Sc2GeTe [P63/mmc, no. 194], +3.6% strain applied along the [11-20] axis / r2SCAN / lattice parameter a: 4.030 Å / c-axis lattice parameter: 13.25 Å / ρ_calc: 5.059 g/cm³ / average distance from each atom to its closest neighbor: 2.791 Å / shortest Sc nearest-neighbour distance: 2.724 Å / longest Sc–neighbour distance in the first coordination sphere: 3.029 Å
Ta4NiCo [I422, no. 97], +0.5% strain applied along the [001] axis / r2SCAN / lattice parameter a: 6.126 Å / c-axis lattice parameter: 4.927 Å / ρ_calc: 15.11 g/cm³ / average distance from each atom to its closest neighbor: 2.561 Å / shortest Co nearest-neighbour distance: 2.464 Å / longest Co–neighbour distance in the first coordination sphere: 2.610 Å
zinc metasilicate ilmenite, P = 10 GPa / r2SCAN / lattice parameter a: 4.695 Å / c-axis lattice parameter: 13.50 Å / ρ_calc: 5.468 g/cm³ / average distance from each atom to its closest neighbor: 1.791 Å / shortest Si nearest-neighbour distance: 1.751 Å / longest Si–neighbour distance in the first coordination sphere: 1.799 Å [measured: ZnSiO3 (ilmenite, R-3) at ambient pressure: a = 4.746, c = 13.757 Å, density 5.253 g/cm³ (X-ray density, powder X-ray diffraction)]
IrNiCu [I4mm, no. 107], P = 5 GPa / r2SCAN / lattice parameter a: 2.612 Å / c-axis lattice parameter: 10.51 Å / ρ_calc: 14.56 g/cm³ / average distance from each atom to its closest neighbor: 2.501 Å / shortest Cu nearest-neighbour distance: 2.491 Å / longest Cu–neighbour distance in the first coordination sphere: 2.629 Å
Ca2CoPtN2 [Pmmm, no. 47] / r2SCAN / lattice parameter a: 3.490 Å / unit-cell parameter b: 3.776 Å / c-axis lattice parameter: 7.085 Å / ρ_calc: 6.441 g/cm³ / average distance from each atom to its closest neighbor: 2.056 Å / average distance from Pt to its 2 nearest neighbors: 1.888 Å
α-TiPt, biaxial ε∥ = -2%, (001) plane / r2SCAN / lattice parameter a: 4.510 Å / unit-cell parameter b: 2.705 Å / c-axis lattice parameter: 4.929 Å / ρ_calc: 13.42 g/cm³ / average distance from each atom to its closest neighbor: 2.694 Å / shortest Ti nearest-neighbour distance: 2.694 Å [measured: TiPt (Pmma): a = 4.592, b = 2.761, c = 4.838 Å (powder, on the paper's own axes)]
Ge2Se [Cmcm, no. 63], P = 2 GPa / r2SCAN+rVV10 / lattice parameter a: 4.018 Å / unit-cell parameter b: 18.74 Å / c-axis lattice parameter: 3.738 Å / ρ_calc: 5.292 g/cm³ / average distance from each atom to its closest neighbor: 2.390 Å / average Ge-site bond length (4 nearest neighbors): 2.411 Å
CdSiN2 [I-42d, no. 122], biaxial ε∥ = -1.2%, (001) plane / r2SCAN / lattice parameter a: 4.744 Å / c-axis lattice parameter: 8.297 Å / ρ_calc: 5.995 g/cm³ / average distance from each atom to its closest neighbor: 1.874 Å / shortest Cd nearest-neighbour distance: 2.263 Å / longest Cd–neighbour distance in the first coordination sphere: 2.263 Å